Compound & Symmetry & System & Theory & Remark & Result & observed \\
\hline
Ni$_4$PdPt$_2$ & C2/m & NSP calculation & BEEF-vdW & doubtful: it includes the strain energy of another functional's geometry & total energy minus that of the run with ferromagnetic starting moments 70.33 meV per Ni atom & - \\
Ir$_5$MoNbRu & Pmm2 & - & mBEEF & doubtful: it includes the strain energy of another functional's geometry & E$_{form}$ -0.45 eV atom⁻¹ & - \\
C$_9$H$_5$N & P-1 & under 1.5 GPa pressure & r2SCAN+D3(BJ) & - & lattice parameter a 3.585 Å; b-axis length 8.482 Å; lattice parameter c 10.05 Å; ρ 1.447 g/cm³; mean nearest-neighbour (NN) spacing 1.146 Å; minimum first-shell distance around C 1.079 Å & - \\
skutterudite CeRu4Sb12 & - & - & PET-OMat-S (machine-learned potential) & - & V/N 24.2 A^3/atom & - \\
Ba$_3$Se$_6$Ta & C2/m & - & DFT (r2SCAN) & - & E$_{form}$ -1.59 eV atom⁻¹ & - \\
Au$_2$CaMgSi$_2$ & P-3m1 & - & DFT-LDA & - & near-Fermi-level density of states (DOS, window half-width ≈ 0.2 eV) 0.339 states/eV per atom & - \\
Pt$_5$SbSc & P4/mmm & - & hybrid DFT (HSE06) & - & E$_{form}$ -0.95 eV atom⁻¹ & - \\
UCo2Ge2 & P4/mmm & - & hybrid DFT (HSE06) & - & near-Fermi-level density of states (DOS, window half-width ≈ 0.4 eV) 0.354 states/eV per atom; spin polarization around the Fermi energy -22.21 %; maximum atom-resolved spin moment 2.472 μ_B & - \\
B2 AlRh & Pm-3m & +1.5% biaxial (001) strain at constant perpendicular cell length & DFT (r2SCAN) & - & near-Fermi-level density of states (DOS, window half-width ≈ 0.2 eV) 0.304 states/eV per atom; average Fermi velocity 5.325 10⁵ m/s; elastic strain energy 8.608 meV per atom; average of the two in-plane principal stresses (tension taken as positive) 6.952 GPa & - \\
Ti5Mo2 & I4/mmm & - & SevenNet-l3i5 (machine-learned potential) & doubtful: it relaxed to a cell whose proportions differ from the given one's by over 8% & elastic stiffness coefficient c$_{44}$ 13.74 GPa; Hill-averaged Poisson ratio 0.435; longitudinal sound velocity v$_l$ (polycrystalline) 5.097 km/s; transverse sound velocity v$_t$ of the polycrystalline aggregate 1.728 km/s; θ$_D$^el 228.6 K & - \\
AgCoNiSb$_4$ & C2/m & (010) in-plane biaxial strain of -0.5% & DFT (r2SCAN) & - & lattice parameter a 18.61 Å; b-axis length 4.254 Å; lattice parameter c 7.309 Å; ρ 8.243 g/cm³; mean nearest-neighbour (NN) spacing 2.639 Å; minimum first-shell distance around Co 2.573 Å & - \\
MgZnO2 & Pna21 & - & PBEsol+D3(BJ) & doubtful: it includes the strain energy of another functional's geometry & E$_{form}$ -2.08 eV atom⁻¹ & - \\
BiLiSr & P-6m2 & - & DFT (PBEsol) & - & lowest optical-branch frequency at the BZ center (negative for an imaginary mode) 74.81 cm⁻¹ & - \\
Sc$_3$Se$_2$Te$_2$ & C2/m & - & r2SCAN+rVV10 & - & V/N 25.0 A^3/atom & - \\
O$_3$PbZr & R3c & - & HSE06+BSE & - & median energy of optical transitions 6.157 eV & - \\
Pb2SnMg2Se5 & I4mm & - & r2SCAN-L & doubtful: it includes the strain energy of another functional's geometry & E$_{form}$ -0.81 eV atom⁻¹ & - \\
As$_3$LiO$_8$ & C2/m & - & DFT (PBEsol) & doubtful & hole eff. mass (directional harmonic avg.) 2.299 m_0 & - \\
MgSn2As2 & Cmc21 & +2% uniaxial strain along [100] & DFT (PBEsol) & - & σ (uniaxial, tension positive) 0.992 GPa & - \\
F$_3$K$_3$O$_3$Te & R3 & +3% biaxial (0001) strain at constant perpendicular cell length & DFT (r2SCAN) & - & calculated E$_g$ 3.31 eV & - \\
S$_2$SeTe$_3$Zn$_6$ & P1 & - & GLLB-SC & - & hole eff. mass (directional harmonic avg.) 0.312 m_0 & - \\
CoP$_2$U & P4/nmm & under uniaxial strain of +3% in the [001] direction & LDA+SOC & - & near-Fermi-level density of states (DOS, window half-width ≈ 0.2 eV) 1.834 states/eV per atom; maximum atom-resolved spin moment 1.007 μ_B; maximum absolute m$_{orb}$ over all atomic sites 1.329 μ_B & - \\
S$_3$Se$_5$Sn$_2$V$_2$ & P3m1 & NSP calculation & r2SCAN+D3(BJ) & - & near-Fermi-level density of states (DOS, window half-width ≈ 0.4 eV) 0.551 states/eV per atom & - \\
CoLa$_3$Mg$_3$Pd$_2$ & P-62m & - & PET-OMat-S (machine-learned potential) & - & bulk modulus B 56 GPa & - \\
α-CF$_4$ & C2/c & under 4 GPa pressure & GLLB-SC & - & electron effective mass 0.74 m_0 & - \\
Ag$_2$MnSb$_2$Se$_6$ & C2/m & - & r2SCAN+rVV10 & - & E$_{form}$ -0.34 eV atom⁻¹ & - \\
CdPb$_3$Se$_4$ & Amm2 & under 2 GPa pressure & r2SCAN+rVV10 & - & calculated E$_g$ 0.57 eV & - \\
delta-CW & - & under uniaxial strain of -1.5% in the [11-20] direction & HSE12s & - & V/N 10.1 A^3/atom & unstrained CW (P-6m2): volume = 10.32 Å³/atom (diffraction) \\
In7GaSb5As3 & P3m1 & at 4 GPa & hybrid DFT (HSE06) & - & calculated E$_g$ 0.00 eV & - \\
AuC$_3$ClF$_5$N & P2$_1$/m & - & optB88-vdW & - & calculated lowest direct band-gap energy E$_{dir}$ 3.370 eV & - \\
SZn & P6$_3$mc & under uniaxial strain of +1.5% in the [1-100] direction & DFT (r2SCAN) & - & elastic strain energy 1.435 meV per atom; σ (uniaxial, tension positive) 1.612 GPa & - \\
Pb$_4$S$_3$Se & Cmmm & - & DFT (PBEsol) & doubtful: the gap is so narrow that the bands may be crossed or inverted & calculated E$_g$ 0.13 eV & - \\
Ga$_2$N$_6$Na$_3$Sc$_3$ & P-6 & (0001) in-plane biaxial strain of -0.8% & DFT (r2SCAN) & - & calculated lowest direct band-gap energy E$_{dir}$ 0.421 eV & - \\